Computed values

Task: estimate the r2SCAN meta-GGA result for the LaCaBa(100) surface (P4/nmm, no. 129) (d_slab = 5.9 Å).
Answer: surface energy 0.54 J m⁻²

Task: estimate the HSE06 hybrid DFT result for Sr₈Si₃GeO₁₆ (P1, no. 1).
Answer: enthalpy of mixing ΔH_mix from the P21/c end members Sr₂SiO₄ and Sr₂GeO₄ 2.814 meV atom⁻¹

Task: estimate the DFT (PBEsol) result for CoAg₂Ba₂O₂Se₂ (I4/mmm, no. 139).
Answer: unit-cell edge length a 4.029 Å, c 21.06 Å, D_calc 7.181 g/cm³, mean nearest-neighbor separation 2.490 Å and shortest interatomic distance 2.015 Å
In the lab, it shows a = 4.223, c = 20.036 Å (298 K, diffraction).

Task: estimate the DFT (PBEsol) result for silicon replacing gallium (11-fold site) in Ga₅IrTi (P4/mmm, no. 123) (doped with 20% silicon).
Answer: N(E) within ~0.4 eV of E_F 0.468 states/eV per atom

Q: What does r²SCAN+SOC give for the (100) surface of CaGa3Al (I4mm) (10.8 Å film)?
A: The theoretical bandgap is 0.00 eV.

Task: estimate the HISS result for a neutral N vacancy (site 3 of 4) in V3W3N4 (P4mm) (40-atom cell).
Answer: N(E) within ~0.4 eV of E_F 0.362 states/eV per atom

Q: What does HISS give for the (010) surface of Mn2ZrWO8 (Cmmm) (10.5 Å film) (remark: not the ground state; doubtful: it includes the strain energy of another functional's geometry)?
A: The surface energy is 0.29 J m⁻².

Task: estimate the optB88-vdW result for SnIn₅Ag₂ (Cm, no. 8).
Answer: N(E) within ~0.2 eV of E_F 0.391 states/eV per atom